Simulation summary

compound & symmetry & case & functional & result & measured \\
\hline
monoclinic Zn$_2$Cd$_3$Mg$_3$S$_8$ & No. 12 & at 6 GPa & vdW-DF-cx & mean atomic volume 17 Å^3/atom & - \\
TiFeO3 & R3c & - & PBEsol & unit-cell edge length a 5.039 Å; c-axis lattice parameter 13.79 Å; ρ 4.984 g/cm^3; mean nearest-neighbor separation 1.922 Å; shortest center-to-vertex distance in the Fe coordination polyhedron 2.013 Å; distance from iron to the furthest atom in its first coordination sphere 2.126 Å & a = 5.123, c = 13.76 Å (powder diffraction), density 4.9 g/cm³ (wangdaodeite (LiNbO3 type)) \\
Mo2SSe3 & - & sheet, +0.8% uniaxial strain along a shortest lattice vector & GFN1-xTB (tight binding) & ΔE vs. the undeformed cell 0.477 meV per atom; σ$_{2D}$ (uniaxial, tensile positive) 0.583 N/m & - \\
γ-CuCl & - & - & GFN1-xTB (tight binding) & orientationally averaged effective hole mass (harmonic average) 2.398 m_0; Voigt–Reuss–Hill shear modulus 12.66 GPa; Hill Young's modulus E$_H$ 35.47 GPa; elastic constant C$_{11}$ 69.54 GPa; elastic constant C$_{12}$ 54.81 GPa & hole mass 2 m_e, shear modulus 8.78 GPa (zincblende, Hill average from single-crystal stiffnesses, ultrasonic pulse), Young's modulus 24.8 GPa, C11 45.4 GPa (cubic, single crystal, 298 K), C12 36.3 GPa (single crystal, 300 K) \\
SnSi2Ge3 & C2221 & - & PBEsol & effective mass of electrons 0.27 m_0 & - \\
alpha-CsReO4 & I41/amd & - & PBE0 & theoretical minimum direct energy gap 6.473 eV & - \\
rhombohedral Ga$_2$InBiO$_6$ & No. 146 & - & PBE & unit-cell edge length a 5.413 Å; c-axis lattice parameter 14.69 Å; ρ 7.474 g/cm^3; mean nearest-neighbor separation 2.047 Å & - \\
trigonal GaScYN$_3$ & No. 156 & - & r²SCAN & theoretical minimum direct energy gap 2.261 eV & - \\
orthorhombic FeGeSi & No. 65 & -2% biaxial strain in the (001) plane & PET-OMat-S (machine-learned potential) & ΔE vs. the undeformed cell 11.67 meV per atom; average of the two in-plane principal stresses (tension taken as positive) -7.114 GPa & - \\
tetragonal CoIr$_5$Sc$_2$B$_2$ & No. 127 & - & PBE & mean atomic volume 13 Å^3/atom & - \\
tetragonal Al$_5$V$_2$ & No. 127 & - & PBEsol & mean atomic volume 15 Å^3/atom & - \\
rhombohedral Sn$_4$S$_7$Te & No. 160 & - & HSE06 & theoretical bandgap energy 0.9 eV & - \\